DFT results

formula  symmetry  functional  result  measured
tetragonal MnTi₄N₅  I4/m  r²SCAN  maximum spin moment within an atomic sphere 3.54 μ_B  -
Ca2MnO4  I41/acd  r2SCAN+U  maximum spin moment within an atomic sphere 2.50 μ_B; splitting between spin-up and spin-down bands averaged over the top 1 eV of filled states 0.017 eV; mean spin-splitting energy over the first 1 eV of the unoccupied bands 0.017 eV; energy of the lowest competing magnetic order relative to the lowest altermagnetic order 0.0 meV per magnetic atom  ordered moment = 2.6 μB (for Mn, 1.5 K, neutron powder diffraction)
Fe3(SO4)2(OH)5·2H2O  P1  r2SCAN+U+rVV10  maximum spin moment within an atomic sphere 4.02 μ_B  -
SrCaV2O6  Pmc21  r2SCAN+U  maximum spin moment within an atomic sphere 0.75 μ_B; splitting between spin-up and spin-down bands averaged over the top 1 eV of filled states 0.005 eV; mean spin-splitting energy over the first 1 eV of the unoccupied bands 0.006 eV; energy of the lowest competing magnetic order relative to the lowest altermagnetic order 8.8 meV per magnetic atom  -
Cu2As2O7  C2/m  r²SCAN  maximum spin moment within an atomic sphere 0.69 μ_B  -
tetragonal Y₅In  P4/mmm  r²SCAN  maximum spin moment within an atomic sphere 0.34 μ_B  -
trigonal FeIr₂  P-3m1  r²SCAN  maximum spin moment within an atomic sphere 3.06 μ_B  -
monoclinic NiPdAu₂O₄  C2/m  r2SCAN+U  maximum spin moment within an atomic sphere 1.67 μ_B  -
infinite-layer CaCuO₂  -  r²SCAN  maximum spin moment within an atomic sphere 0.47 μ_B  ordered moment = 0.51 μB (for Cu)
orthorhombic TiMnSi₂  Pbam  r²SCAN  maximum spin moment within an atomic sphere 1.83 μ_B; energy of the lowest competing magnetic order relative to the lowest altermagnetic order -19 meV per magnetic atom  -
hexagonal calcium ruthenium trioxide (CaRuO₃)  P6₃22  r²SCAN  maximum spin moment within an atomic sphere 0.69 μ_B; energy of the lowest competing magnetic order relative to the lowest altermagnetic order -86 meV per magnetic atom  -
monoclinic CrSbS₄  C2/m  r2SCAN+rVV10  maximum spin moment within an atomic sphere 2.68 μ_B  -